DFT results

compound & space group & system & theory & remark & result & experiment \\
\hline
SeOF2 & P1 & - & LDA & - & volume 13.9 A^3/atom & SeOF2 (Pca21): volume = 16.44 Å³/atom (diffraction) \\
Sn2InCu6Rh3 & C2/m, monoclinic & - & PBEsol & - & volume 14.0 A^3/atom & - \\
CrV5 & Cmmm, orthorhombic & - & HSE06 & doubtful: it relaxed to a cell whose proportions differ from the given one's by over 8% & ΔHf 0.11 eV atom⁻¹ & - \\
GaAuSe2 & I-42d, tetragonal & using the AgGaSe2 cell parameters & HSE06 & - & computed band gap 0.22 eV & - \\
ScAuO2 & R-3m & - & PBEsol & - & elastic stiffness constant C13 119.0 GPa; elastic stiffness constant C33 386.3 GPa; elastic stiffness constant C44 18.48 GPa; Hill-averaged Poisson ratio 0.368; polycrystalline longitudinal sound velocity 4.986 km s⁻¹; isotropic aggregate VS 2.276 km s⁻¹ & - \\
Al2GaP3 & Immm, orthorhombic & - & r2SCAN & - & lowest ω_opt(Γ) (< 0 if imaginary) 94.26 cm-1 & - \\
Ni2LaGe & R-3m, rhombohedral & - & HSE06 & - & computed band gap 0.00 eV & - \\
rocksalt zinc(II) oxide & - & - & r2SCAN & - & relative permittivity εr (electronic contribution, averaged over directions) 4.766; n_avg (long-wavelength limit, mean over directions) 2.183; ne − no 0.000 & ZnO (wurtzite, P63mc): electronic permittivity = 3.75; ZnO (zincite, P63mc): refractive index = 2.008 (at 589 nm), size of the birefringence = 0.016 (at 589 nm, uniaxial positive) \\
LuTaO4 (lutetium orthotantalate) & Cmc2_1, orthorhombic & using the LaTaO4 cell parameters & RS-DDH & - & computed band gap 5.56 eV & - \\
ordered LiBa0.5Sr0.5Sb & P-3m1, trigonal & - & PET-OMAD-S+D3(BJ) (machine-learned potential) & - & ΔHf -1.01 eV atom⁻¹ & - \\
infinite-layer CuSrO2 & P4/mmm, tetragonal & under uniaxial strain of +2.25% in the [100] direction & mBEEF & - & volume 13.7 A^3/atom & - \\
ordered ZrTa0.5Nb0.5O4F & P2, monoclinic & +2.25% biaxial strain in (001), no Poisson relaxation & PBEsol & - & computed minimum direct band gap 3.208 eV & - \\
ZrV5C6 & P4/mmm & - & HSE06 & - & electronic DOS in a window of about ±0.4 eV centered on the Fermi energy 0.418 states/eV per atom & - \\
WSnBaO6 & P312, trigonal & using the SrSnWO6 cell parameters & LDA & - & computed band gap 2.13 eV & - \\
PbCdTeO6 & P312, trigonal & - & r2SCAN & - & electron band mass 0.22 m0 & - \\
WMgSe4 & C2/c, monoclinic & - & HSE12 & - & computed band gap 0.80 eV & - \\
Hg2Cd4SSe5 & P3m1, trigonal & - & r2SCAN & - & computed band gap 0.31 eV & - \\
Cu4AgTa & F-43m, cubic & - & r2SCAN+SOC & - & volume 13.2 A^3/atom & - \\
Zn5MgSSe5 & Pm, monoclinic & - & PBEsol & - & electron band mass 0.11 m0 & - \\
SrBaH3I & C2/m, monoclinic & - & PET-OMat-S (machine-learned potential) & - & lowest ω_opt(Γ) (< 0 if imaginary) 48.82 cm-1 & - \\
AuKBr2 & P6_3/mmc, hexagonal & - & HSE06 & - & volume 46.0 A^3/atom & - \\
SiSbH & P3m1, trigonal & - & r2SCAN+rVV10 & - & electron band mass 0.26 m0 & - \\
MgCd2Zn3Se6 & P3m1 & - & PBEsol & - & elastic stiffness constant C13 37.66 GPa; elastic stiffness constant C33 102.2 GPa; elastic stiffness constant C44 16.42 GPa; Hill-averaged Poisson ratio 0.343; polycrystalline longitudinal sound velocity 3.998 km s⁻¹; isotropic aggregate VS 1.955 km s⁻¹ & - \\
stannite ZnAg2SiSe4 & I-42m, tetragonal & - & sX-LDA & - & volume 23.6 A^3/atom & - \\